Calculated properties

Task: estimate the GFN1-xTB (tight binding) result for rhombohedral Bi2Se3 (+1.5% uniaxial strain parallel to [1-100]).
Answer: V/N 25.8 A^3/atom
When unstrained Bi2Se3 (R-3m) is measured, the volume is 28.38 Å³/atom (diffraction).

Task: estimate the SevenNet-l3i5 (machine-learned potential) result for Al5Sb3Se3 [Pmm2].
Answer: V/N 29.4 A^3/atom

Q: What does BLYP+D3 give for C4H8N10O8 [P-1]?
A: The V/N is 9.3 A^3/atom.
In experiments on it, the volume is 9.79 Å³/atom (296 K, diffraction).

Task: estimate the DFT-r2SCAN result for CsHgNO3Cl2 [P63/mmc].
Answer: V/N 21.8 A^3/atom